First-principles data

1. AlNaSe<sub>2</sub>SnTe<sub>2</sub> in C2, no. 5: SCAN volume per atom 33.0 A^3/atom
2. Al<sub>3</sub>CuLiNiY<sub>3</sub> in P-6, no. 174: PBEsol volume per atom 18.9 A^3/atom
3. scandium copper indium oxide (ScCu<sub>3</sub>In<sub>2</sub>O<sub>6</sub>) in P-3m1, no. 164: r2SCAN volume per atom 13.3 A^3/atom
4. zinc-blende CdTe in F-43m: r2SCAN volume per atom 35.3 A^3/atom; vs experimental value: volume 34.01 Å³/atom (diffraction)
5. Mg4Zn3O7 in I4/mmm, -4.5% biaxial strain in the (001) plane: PBEsol volume per atom 9.1 A^3/atom
6. ordered Ge<sub>0.375</sub>Si<sub>0.625</sub> in P-4m2, no. 115, +3.6% biaxial strain in the (110) plane: Tersoff (force field) volume per atom 21.8 A^3/atom
7. ordered Al<sub>0.5</sub>Ga<sub>0.5</sub>N in Pmn2<sub>1</sub>, no. 31: r2SCAN volume per atom 10.9 A^3/atom
8. SbCrF6 in R-3: r²SCAN+rVV10 volume per atom 13.6 A^3/atom
9. V<sub>3</sub>Ir<sub>5</sub> intermetallic in Amm2, no. 38: PET-OMat-S (machine-learned potential) volume per atom 14.0 A^3/atom
10. ClISr in P4/nmm, no. 129: LDA volume per atom 29.1 A^3/atom
11. hafnium tantalum niobium carbide (HfTaNbC<sub>3</sub>) in P4mm, no. 99: PBEsol volume per atom 11.4 A^3/atom
12. scandium cobalt boride (ScCo<sub>3</sub>B<sub>2</sub>) in P6/mmm, no. 191: SevenNet-0 (machine-learned potential) volume per atom 10.3 A^3/atom; vs experimental value: volume 10.27 Å³/atom (diffraction)
13. potassium cadmium hydride (K<sub>3</sub>CdH<sub>5</sub>) in I4/mcm, no. 140: r2SCAN volume per atom 18.7 A^3/atom
14. HfAgPtPd intermetallic in Pmmm, no. 47: PBEsol volume per atom 16.4 A^3/atom
15. InGeTe3 in R-3: vdW-DF3-opt1 volume per atom 31.1 A^3/atom
16. Mo<sub>2</sub>IrAl<sub>9</sub> intermetallic in P312, no. 149: HSE06 volume per atom 14.9 A^3/atom